Simulation summary

When Ga4AlP5 in Cm (+2% biaxial strain in the (001) plane) is calculated with DFT-PBEsol, the calculated energy gap is 1.27 eV. When monoclinic ordered Sn₀.₁₂₅Si₀.₃₇₅Ge₀.₅ in Cm, #8 (ε_biax = +0.8% in the (001) plane) is calculated with DFT (LDA), the calculated energy gap is 0.15 eV. We ran HSE06@PBE on rhombohedral K₄ZnP₂ in R3̄m, #166 and found that its calculated energy gap is 1.55 eV. We ran HSE06@PBE on hexagonal yttrium chloride in P6₃/m, #176 (uniaxial [0001] strain of -2.4%, laterally clamped) and found that its calculated energy gap is 5.34 eV. When trigonal silicon carbide in P3m1, #156 (ε_biax = +0.75% in the (0001) plane) is calculated with DFT-PBE, the calculated energy gap is 1.75 eV. Measurements on unstrained SiC (6H, P63mc) find a band gap of 3.0 eV (300 K). When orthorhombic AlGa₂N₃ in Cmc2₁, #36 (uniaxial [010] strain of +3.6%, laterally clamped) is calculated with GLLB-SC, the calculated energy gap is 3.88 eV. Experimentally, AlGa2N3 (alloy, P63mc) has a band gap of 4.09 eV (film, photoluminescence peak). When Ba2NiWO6 in Fm-3m (+6.75% shear strain between [110] and [001]) is calculated with MS2, the calculated energy gap is 2.37 eV. In the lab, unstrained Ba2NiWO6 (Fm-3m) shows a band gap of 3.2 eV (powder, UV-visible diffuse reflectance). When orthorhombic iodine trifluoride in Cmc2₁, #36 (shear strain of +3% between the [001] and [010] directions) is calculated with HSE06@PBE, the calculated energy gap is 3.21 eV. When rhombohedral NbZrC₂ in R3̄m, #166 is calculated with DFT-PBE, the calculated energy gap is 0.00 eV. When pyrite-type platinum diarsenide is calculated with DFT-PBE (remark: doubtful: the gap is so narrow that the bands may be crossed or inverted), the calculated energy gap is 0.05 eV. Experiment gives PtAs2 (Pa-3) a band gap of 0.8 eV (polycrystal, thermal gap, approximate, sintered sample, from 700-1000 K data, resistivity vs temperature). We ran HSE06@PBE on SnGeSi2O8 in C2 (+1.5% biaxial strain in the (001) plane) and found that its calculated energy gap is 5.15 eV. We ran DFT-PBEsol on a 2D slab of magnesium aluminum hydride (in-plane ε_xx = ε_yy = +1%) and found that its calculated energy gap is 4.38 eV. We ran rev-vdW-DF2 on IrNiGeSi in Pm (-2.25% biaxial strain in the (001) plane) and found that its calculated energy gap is 0.00 eV. We ran DFT-PBE on tetragonal CdNiCl₄ in I4̄, #82 and found that its calculated energy gap is 0.00 eV. When trigonal CrMoCN in P3m1, #156 (ε_biax = -2% in the (0001) plane) is calculated with DFT-HSE06, the calculated energy gap is 0.00 eV. When ScAlN2 in P-4m2 is calculated with HSE03, the calculated energy gap is 3.14 eV. We ran DFT (LDA) on tetragonal La₃Ni₂B₂N₃ in I4/mmm, #139 (ε_biax = +2.4% in the (001) plane) and found that its calculated energy gap is 0.00 eV. In experiments on unstrained La3Ni2B2N3 (I4/mmm), the band gap is 0 eV (a metal, no gap). We ran r2SCAN+D3(BJ) on beta-germanium nitride in P6₃/m, #176 and found that its calculated energy gap is 2.75 eV. When Ti3O5 in C2/m (+1% biaxial strain in the (100) plane, other dimensions held) is calculated with DFT-r2SCAN, the calculated energy gap is 0.00 eV. Measurements on unstrained Ti3O5 (C2/m) find a band gap of 0.14 eV. We ran PBE+SOC on Hf2Pd in I4/mmm (on the lattice of Hf2Au) and found that its calculated energy gap is 0.00 eV. When tetragonal Ba₂HfS₄ in I4/mmm, #139 (ε_biax = -0.75% in the (100) plane) is calculated with DFT (LDA), the calculated energy gap is 0.66 eV. We ran DFT-PBE on B1 zinc oxide and found that its calculated energy gap is 0.96 eV. When ZnO (hexagonal, P63mc) is measured, the band gap is 3.35 eV. When rhombohedral Nb₃Mo₃Co₇ in R3m, #160 (uniaxial [0001] strain of +2%, laterally clamped) is calculated with DFT-r2SCAN, the calculated energy gap is 0.00 eV. We ran PBE+D3(BJ) on hexagonal AlB₇N₈ in P6̄m2, #187 (2 GPa) and found that its calculated energy gap is 2.06 eV.